First-principles data

Within r²SCAN, Nb3C2S2 (R-3m) is found to have an average volume per atom of 15.1 Å³ per atom. Within r²SCAN, rhombohedral As1 P1 (R3m, No. 160) is found to have an average volume per atom of 26.4 Å³ per atom. Cr3Si-type Mo$_{3}$Be was studied in r²SCAN, where its average volume per atom equals 14.1 Å³ per atom. trigonal Mo2 O8 Po1 (P$\bar{3}$m1, No. 164) was studied in r2SCAN+D4, where its average volume per atom equals 15.3 Å³ per atom. Within r2SCAN+rVV10, orthorhombic Ba7 Ga4 Sb9 (Pmmn, No. 59) is found to have an average volume per atom of 35.0 Å³ per atom. monoclinic Bi1 I2 S2 Sb1 (Pm, No. 6) was studied in r²SCAN, where its average volume per atom equals 37.3 Å³ per atom. Within r2SCAN+rVV10, tetragonal Cd1 Hg3 Se1 (P4/nmm, No. 129) is found to have an average volume per atom of 27.9 Å³ per atom. triclinic cadmium pyroborate (Cd$_{2}$B$_{2}$O$_{5}$) (P$\bar{1}$, No. 2) was studied in r²SCAN, where its average volume per atom equals 11.7 Å³ per atom. As measured, it has a volume of 11.68 Å³/atom (293 K, diffraction). tetragonal Al1 K1 Te2 (I$\bar{4}$2d, No. 122) was studied in r²SCAN, where its average volume per atom equals 36.4 Å³ per atom. orthorhombic Au1 Pd2 Tl3 (Cmmm, No. 65) was studied in r2SCAN+rVV10, where its average volume per atom equals 22.1 Å³ per atom. hexagonal Cu1 Sn1 Zr1 (P6$_{3}$mc, No. 186) was studied in r²SCAN, where its average volume per atom equals 18.8 Å³ per atom. monoclinic As2 Cd4 Cs1 I3 (C2, No. 5) was studied in r2SCAN+rVV10, where its average volume per atom equals 33.8 Å³ per atom. monoclinic Bi1 F1 O3 Te1 (P2$_{1}$, No. 4) was studied in r2SCAN+rVV10, where its average volume per atom equals 15.2 Å³ per atom. monoclinic lead monosulfide (PbS) (C2/m, No. 12) was studied in r²SCAN, where its average volume per atom equals 28.4 Å³ per atom. Experimentally, PbS (Fm-3m) has a volume of 25.86 Å³/atom (120 K, diffraction). Within r²SCAN, monoclinic Co3 O6 Y1 (C2/m, No. 12) is found to have an average volume per atom of 10.7 Å³ per atom. Within r²SCAN, hexagonal dipraseodymium trioxide is found to have an average volume per atom of 16.0 Å³ per atom. Measurements on Pr2O3 (P321) find a volume of 15.40 Å³/atom (diffraction). rhombohedral ordered Hf$_{0.5}$Zr$_{0.5}$N (R$\bar{3}$m, No. 166) was studied in r²SCAN, where its average volume per atom equals 11.8 Å³ per atom. Within r2SCAN+rVV10, monoclinic Ag1 Bi1 Li2 Se3 (Cc, No. 9) is found to have an average volume per atom of 23.1 Å³ per atom. trigonal Ga7 N9 Zr3 (P3m1, No. 156) was studied in r²SCAN, where its average volume per atom equals 12.2 Å³ per atom. tetragonal Pt4 Re1 (I4/m, No. 87) was studied in r²SCAN, where its average volume per atom equals 15.0 Å³ per atom. Zn8Ga (P-31m) was studied in r²SCAN, where its average volume per atom equals 15.0 Å³ per atom. cubic Li1 Lu1 Te6 (Pm$\bar{3}$m, No. 221) was studied in r2SCAN+rVV10, where its average volume per atom equals 30.0 Å³ per atom. hexagonal B1 Ni6 Si2 (P$\bar{6}$2m, No. 189) was studied in PBE, where its average volume per atom equals 10.3 Å³ per atom. Experimentally, B1 Ni6 Si2 (P-62m) has a volume of 10.38 Å³/atom (diffraction). Within r²SCAN, cubic ordered Mg$_{0.5}$Zn$_{0.5}$Ag (Fm$\bar{3}$m, No. 225) is found to have an average volume per atom of 16.6 Å³ per atom. In the lab, Mg0.5Zn0.5Ag (Fm-3m) shows a volume of 16.78 Å³/atom (diffraction). Within r²SCAN, CaTa2O6 (Immm) is found to have an average volume per atom of 13.1 Å³ per atom. In experiments on CaTa2O6 (Pnma), the volume is 12.41 Å³/atom (diffraction). tetragonal Be1 Li1 Pt3 Zn1 (P4mm, No. 99) was studied in r²SCAN, where its average volume per atom equals 12.6 Å³ per atom. Within r²SCAN, ScMnB2 (Pnma) (no spin) is found to have an average volume per atom of 10.2 Å³ per atom. As2SeS2 (P21) was studied in r2SCAN+D4, where its average volume per atom equals 25.8 Å³ per atom. Within r2SCAN+rVV10, orthorhombic Au1 K1 Se1 (Cmme, No. 67) is found to have an average volume per atom of 31.3 Å³ per atom. Measurements on Au1 K1 Se1 (Cmcm) find a volume of 29.27 Å³/atom (diffraction). O3-NaCoO2 (R-3m) was studied in r2SCAN+U, where its average volume per atom equals 9.3 Å³ per atom. Within r²SCAN, Ru2NbIn (Fm-3m) is found to have an average volume per atom of 15.9 Å³ per atom. Within r²SCAN, trigonal Os2 Si1 V2 W1 (P$\bar{3}$m1, No. 164) is found to have an average volume per atom of 13.5 Å³ per atom.